With HSE06, we obtain for LiGe2N3 in Cmc2_1 a computed band gap of 4.38 eV. When LiGe2N3 (Cmc21) is measured, the band gap is 4.16 eV. Calculations on chalcopyrite magnesium germanium arsenide with DD-RSH-CAM with spin-orbit coupling yield a computed band gap of 1.64 eV. With HSE06, we obtain for Zn2SnGeAs4 in I-4 a computed band gap of 0.95 eV. With G0W0 with spin-orbit coupling, we obtain for K2RuONBr5 in Pnma a computed band gap of 3.63 eV. Calculations on Mg3Pt2Al in Fd-3m with r2SCAN yield a computed band gap of 0.00 eV. Calculations on (NS2)8(AsF6)7(PF6) in C2/m with rev-vdW-DF2 yield a computed band gap of 2.40 eV. Calculations on PbLa2Te4 in I-42d with DD-r2SCANH with spin-orbit coupling yield a computed band gap of 1.41 eV. Calculations on Ag3Ge5P6 in I-43m with G0W0 with spin-orbit coupling yield a computed band gap of 0.89 eV. Experimentally, Ag3Ge5P6 (I-43m) has a band gap of 0.76 eV (single crystal, p-type). With r2SCAN, we obtain for MnRu5Ga4 in P4/mmm a computed band gap of 0.00 eV. With r2SCAN+D4, we obtain for TbBi2O4Br in P4/mmm (remark: 4f levels left out) a computed band gap of 1.76 eV. With HSE06, we obtain for MnCu3Si8P12 in P1 a computed band gap of 0.00 eV. With HSE06, we obtain for Li3Al2CrO6 in C2/m a computed band gap of 5.72 eV. Calculations on CoO2 (cobalt dioxide) in I4/m with HSE06 yield a computed band gap of 1.81 eV. With HSE06, we obtain for Sc2CS in R-3m a computed band gap of 0.22 eV. With G0W0 with spin-orbit coupling, we obtain for CsAlTe3 in P2_1/c a computed band gap of 2.60 eV. With HSE06, we obtain for Cs16OF15 in R-3m a computed band gap of 3.48 eV. With HSE06, we obtain for Li2Ga7 in R3m a computed band gap of 0.22 eV. With HSE06, we obtain for AgInSnS4 in Imma a computed band gap of 1.45 eV. With HSE06+D3, we obtain for wurtz-stannite Li2CdGeS4 a computed band gap of 3.63 eV. Experimentally, it has a band gap of 3.15 eV. With HSE06, we obtain for Ca2Mg2As2O in I4/mmm a computed band gap of 1.72 eV. Calculations on Tl3LaO6 in P2_1/m with HSE06 yield a computed band gap of 1.25 eV. Calculations on LuRuO4 in P2_1/c with HSE06 yield a computed band gap of 2.16 eV. Calculations on tetragonal PbTiO3 in P4mm with B3LYP yield a computed band gap of 3.76 eV. Calculations on PbCu8Si3S12 in P1 with B3LYP yield a computed band gap of 1.00 eV. With G0W0 with spin-orbit coupling, we obtain for ZnBe2Se3 in Fdd2 a computed band gap of 4.02 eV. Calculations on MgAl2O4 (magnesium aluminate) in Cmcm with HSE06 yield a computed band gap of 7.13 eV. Calculations on ordered Bi2Te2.5S0.5 in R-3m with HSE06 yield a computed band gap of 0.72 eV. Calculations on NaPrSe2 in R-3m with HSE06 (remark: 4f levels left out) yield a computed band gap of 2.48 eV. With r2SCAN, we obtain for ordered AuTe0.5S0.5 in Cm (remark: without spin-orbit coupling) a computed band gap of 0.11 eV. Calculations on RaCu2GeS4 in P3121 with HSE06 yield a computed band gap of 2.38 eV. With DD-RSH-CAM with spin-orbit coupling, we obtain for Al2GeS in I-42d a computed band gap of 1.82 eV. With HSEsol, we obtain for Lu12Y11AgO24(O2)12 in Cm a computed band gap of 1.66 eV.